First-principles data

crystal  symmetry  system  method  remark  result  experiment
InScMo2O8  P-3m1  -  SCAN  -  mean atomic volume 18 A^3/atom  -
hexagonal Fe3 Ge2 Sn1  P6/mmm  -1.5% uniaxial strain along [11-20], other dimensions held  BEEF-vdW  -  density of states N(E) averaged over approximately E_F ± 0.2 eV 0.921 states/eV per atom; spin polarization P close to the Fermi level -20.85 %; max. atomic spin moment m_s 1.715 Bohr magnetons  -
trigonal Mn2 Ni1 Pt9  P-3m1  +2.4% biaxial strain in the (0001) plane  DFT-PBEsol  -  mean atomic volume 15 A^3/atom  -
L12 Pd₃Sn  -  +3.6% biaxial strain in the (001) plane  AM05  -  lowest Γ-point phonon frequency excluding acoustic modes (imaginary reported as negative) 83.48 cm^-1  -
cubic In1 La7  Fm-3m  -  HISS  -  bulk elastic modulus 28 GPa  -
tetragonal Sb1 V1 Zr1  I4/mmm  -  DFT-r2SCAN  -  mean atomic volume 20 A^3/atom  -
orthorhombic Cu2 S2 Se2 Si1 Zn1  Fmm2  at 2 GPa  DFT-PBEsol  -  computed energy gap 0.9 eV  -
NiIn2  Fm-3m  -  DFT-HSE06  -  density of states N(E) averaged over approximately E_F ± 0.2 eV 0.348 states/eV per atom; Fermi-surface average of v_F 12.44 10⁵ m/s  -
Ba3SrHf4O12  Amm2  -  DFT-PBEsol  without LO-TO splitting  ω_max(Γ) 807 cm^-1  -
MgCr2SnO6  R3  -  HISS  -  mean atomic volume 10 A^3/atom  -
trigonal C4 Pt1 Si4 Sn1  P3m1  +1.5% biaxial strain in the (11-20) plane  PET-OMat-S (machine-learned potential)  -  lowest Γ-point phonon frequency excluding acoustic modes (imaginary reported as negative) 53.51 cm^-1  -
tetragonal Ag1 Hf2 Mo1  P4/mmm  -  DFT-HSE06  -  ΔH_f -0.1 eV atom⁻¹  -
tetragonal Br4 Cs1 Ge1 Rb1  I4mm  -  DFT (LDA)  -  computed lowest direct bandgap 1.185 eV  -
tetragonal copper sulphate  I-4  -  DFT-r2SCAN  -  ΔH_f -1.2 eV atom⁻¹  CuSO4 (Pnma): formation enthalpy -184 kcal/mol (298 K, anhydrous crystalline)
wurtzite CdS  P63mc  -1.5% uniaxial strain along [1-100]  DFT-r2SCAN  -  lowest Γ-point phonon frequency excluding acoustic modes (imaginary reported as negative) 40.83 cm^-1; orientation-averaged phonon thermal conductivity at 300 K 13.93 W m-1 K-1; lattice thermal conductivity κ_⊥ (normal to c) at 300 K 13.65 W m-1 K-1; κ_L,c(300 K) 14.49 W m-1 K-1; average lattice thermal conductivity of the isotopically pure crystal at 300 K 14.67 W m-1 K-1  unstrained CdS (P63mc): thermal conductivity 20 W/(m K) (283 K, handbook value); unstrained CdS (greenockite, P63mc): thermal conductivity 14 W/(m K) (in the basal plane); unstrained CdS (wurtzite, P63mc): thermal conductivity 0.2 W/(cm K), or 20 W/(m K) (along c)
Cd2SiGePSbAs2  P1  -  DFT-r2SCAN  -  average electron effective mass 0.06 m₀  -